* WVS3Se (space group P3m1): r2SCAN electronic DOS in a window of about ±0.2 eV centered on the Fermi energy 0.097 states/eV per atom, electron spin polarization in an energy window around E_F -51.87 %, max. atomic spin moment m_s 0.865 μB
* NbTi2O6 (space group P-3m1): MACE-MPA-0 (machine-learned potential) cell volume per atom 10.0 Å³/atom
* spinel Co2SiO4, biaxial ε_∥ = -3%, (001) plane: SevenNet-l3i5 (machine-learned potential) E_strain 6.453 meV atom⁻¹, average of the two in-plane principal stresses (tension taken as positive) -5.966 GPa
* YSc2In2N5 (space group Cmcm): HSE06 (remark: doubtful: it includes the strain energy of another functional's geometry) energy relative to the ordered I4mm structure -1.896 meV atom⁻¹
* GeSiO4 (space group P-6m2), at 8 GPa: LAK average electron effective mass 0.56 m_e
* MgZn3O4 (space group P3m1), biaxial ε_∥ = -1%, (11-20) plane: MACE-MPA-0 (machine-learned potential) E_strain 1.341 meV atom⁻¹, average of the two in-plane principal stresses (tension taken as positive) -1.718 GPa
* GeSi3 (space group Cm): PBEsol cell volume per atom 20.8 Å³/atom
* rock-salt TlCl: PBEsol mean clamped-ion dielectric constant 4.687, isotropically averaged refractive index n(λ → ∞) 2.165, signed birefringence (n_ε − n_ω) 0.000 [lab value: TlCl (Pm-3m): electronic permittivity = 4.76 (293 K); TlCl (cubic, Pm-3m): refractive index = 2.198 (at 750 nm)]
* L12 AuAg3 (space group Pm-3m): revPBE+D3(BJ) (remark: doubtful: it includes the strain energy of another functional's geometry) energy relative to the R-3m phase -20.36 meV atom⁻¹
* Ir2TlGe2 (space group P-3m1): PET-OMat-S (machine-learned potential) (remark: without LO-TO splitting) highest phonon wavenumber at q = 0 (without LO–TO splitting) 270 cm⁻¹
* rhombohedral LaAlO3: PBE K_0 180 GPa [lab value: bulk modulus = 190 GPa]
* K2SnF6 (space group P-3): PBE average electron effective mass 0.71 m_e
* Cu3Se2Te (space group P3m1): PBE (remark: doubtful: it includes the strain energy of another functional's geometry) E_f -0.08 eV per atom
* WSiC2 (space group Pmn21): PBEsol calculated band-gap energy 0.00 eV
* Al2AsNO8 (space group P222): PBE+D3 (remark: doubtful: it includes the strain energy of another functional's geometry) E_f -1.21 eV per atom
* MnFeCo3Ni3 (space group P4mm), under uniaxial strain of +1.5% in the [001] direction: PBEsol cell volume per atom 10.6 Å³/atom